Q: What does DFT (r2SCAN) give for a neutral interstitial carbon atom (C_i) in beta-tin silicon (I41/amd) (32 atoms/cell)?
A: The electronic density of states near the Fermi level (within about 0.4 eV) is 0.343 states/eV per atom.

Task: estimate the DFT (LDA) result for Pb substituting for Sn (6-fold site) in Zr10Sn7 (P-31m) (1 in 14) (remark: doubtful: it includes the strain energy of another functional's geometry).
Answer: energy of substitution 0.57 eV

When undoped Sc2O3 (Ia-3) is measured, the band gap is 6.0 eV (approximate).
Q: What does DFT (LDA) give for a neutral scandium self-interstitial (Sc_i) in scandium(III) oxide (R-3c) (40 atoms/cell)?
A: The theoretical largest eigenvalue gap in the neighborhood of the Fermi level is 3.377 eV and the theoretical energy gap between occupied and unoccupied states is 0.000 eV.

Q: What does DFT (PBE) give for TaNbGeSe (P1)?
A: The atomic volume is 17.8 Å^3/atom.

Task: estimate the DFT (PBEsol) result for zinc incorporated on the cobalt sublattice (Zn_Co) (6-fold site) in YCo5 (P6/mmm) (6.67% Zn-doped).
Answer: length of lattice vector a 4.852 Å, cell length c 3.892 Å, mean distance between the dopant and its 6 nearest neighbours 2.429 Å and volume change per atom 0.949 %

Q: What does DFT (PBE) give for a neutral phosphorus antisite on the aluminum site (P_Al) in zinc-blende aluminium phosphide (F-43m) (54 atoms/cell)?
A: The mean outward relaxation of the nearest neighbours around the defect is 0.034 Å and the maximum host-atom displacement is 0.034 Å.

Task: estimate the DFT (PBE) result for a neutral tantalum antisite on the ruthenium site (Ta_Ru) (next to 2 Nb and 6 Ti) in Ti4TaNbRu6 (I4mm) (24 atoms/cell).
Answer: mean outward relaxation of the nearest neighbours around the defect 0.008 Å and maximum host-atom displacement 0.031 Å

Q: What does DFT (LDA) give for mercury incorporated on the boron sublattice (Hg_B) (site 3 of 3) in Al2B3P5 (Cm) (1/9 substitution) (remark: doubtful: it includes the strain energy of another functional's geometry)?
A: The energy of substitution is 1.59 eV.

Q: What does DFT (PBE) give for CsSrI2Cl (Pm)?
A: The ΔE_f is -1.97 eV atom⁻¹.

Q: What does DFT (PBE) give for a neutral carbon vacancy (V_C) in Si4GeC3 (P-43m) (32-atom supercell, referenced to the pure elements)?
A: The formation energy E_f is -0.87 eV.

Q: What does DFT (PBEsol) give for Cu2BiSbS4 (Pmn21)?
A: The length of lattice vector a is 3.821 Å, the b is 6.081 Å and the cell length c is 14.16 Å.

Task: estimate the HSE06@PBE result for a (110) film of HfSnS4 (around 8 Å thick, {100} surface in the parent cubic setting, substitutional Se on the outermost S sites).
Answer: valence band maximum below the vacuum level 6.61 eV

In the lab, bulk ScS (Fm-3m) shows a band gap of 0 eV (metallic, no gap).
Task: estimate the DFT (r2SCAN) result for a (110) slab of B1 scandium monosulfide (film thickness 9.1 Å).
Answer: theoretical E_gap 0.00 eV

Task: estimate the r²SCAN+D3(BJ) result for a sheet of W2SSe3 (Pmc21) (thickness 1 layer) (remark: doubtful).
Answer: CBM depth below vacuum 3.85 eV

Experimentally, SnO2 (rutile, P42/mnm) has a formation enthalpy of -138.8 kcal/mol.
Task: estimate the DFT (PBEsol) result for SnO2 (P6222).
Answer: ΔE_f -1.29 eV atom⁻¹

Task: estimate the EAM (force field) result for PtCuAl3 (P3m1) (remark: doubtful: it relaxed to a cell whose proportions differ from the given one's by over 8%).
Answer: C44 21.77 GPa